Computed values

ordered Sn0.25Ge0.5Si0.25O2 (C2/m) by DFT-PBEsol (remark: without LO-TO splitting) => highest phonon wavenumber at q = 0 (without LO–TO splitting) 816 1/cm
Mg3Sc4Rh (P4/mmm) by DFT-r2SCAN (remark: doubtful) => net magnetic moment μ 0.04 μ_B/atom
RbAgF2 (R-3m) by vdW-DF2 => cell volume per atom 25.7 A^3/atom
EuNi2Si2 (I4/mmm) by DFT-r2SCAN => net magnetic moment μ 0.00 μ_B/atom
ScGaAlN3 (P3m1), +1% uniaxial strain along [1-100] by DFT-r2SCAN => cell volume per atom 9.8 A^3/atom
NbNiCu (I4mm) by DFT-HSE06 => heat of formation -0.02 eV/atom
VMoGe4 (Cmmm) by DFT-PBEsol => intrinsic resistivity at 300 K 19.1 μΩ cm
Zr3Sc2Zn (P4/mmm) by r2SCAN+D3(BJ)-ATM => heat of formation -0.07 eV/atom
YScCu2Ge2 (P3m1) by SevenNet-l3i5 (machine-learned potential) => heat of formation -0.67 eV/atom
GeCu2O4 (C2/c) by mBEEF => largest on-site spin moment 0.683 Bohr magnetons; vs experimental value: GeCu2O4 (I41/amd): ordered moment = 0.89 μB (for Cu, 2 K, neutron powder diffraction)
YNiAl5 (P4/mmm) by vdW-DF3-opt2 => DOS within ~0.2 eV of EF 0.336 states/eV per atom
ordered Hg0.5Zn0.5S (Pna21) by HLE16 => harmonic mean of the directional hole effective masses 0.541 mₑ
AuMn2Zn (I-4m2) by MACE-MPA-0 (machine-learned potential) (remark: not the ground state) => G_VRH 38.10 GPa, VRH-averaged elastic modulus E 101.3 GPa, elastic stiffness constant C11 135.8 GPa, elastic stiffness constant C12 100.4 GPa, elastic stiffness constant C13 83.45 GPa, elastic stiffness constant C33 105.0 GPa
Lu2NbPO8 (P-42m) by DFT-PBEsol => G_VRH 52.29 GPa, VRH-averaged elastic modulus E 142.3 GPa, maximum zone-centre vibrational frequency of the computational cell 908.6 1/cm, Poisson's ratio from the Hill-averaged bulk and shear moduli 0.361, longitudinal wave speed cL in a polycrystal 5.634 km/s, polycrystalline transverse sound velocity 2.630 km/s
Cu2O (Pn-3m), at 8 GPa by DFT-r2SCAN => lowest q = 0 optical phonon frequency ν_opt (minus sign if imaginary) 65.50 1/cm
Au2AgZn (P4mm) by vdW-DF2 => DOS within ~0.2 eV of EF 0.307 states/eV per atom, avg. Fermi velocity vF 10.78 10⁵ m/s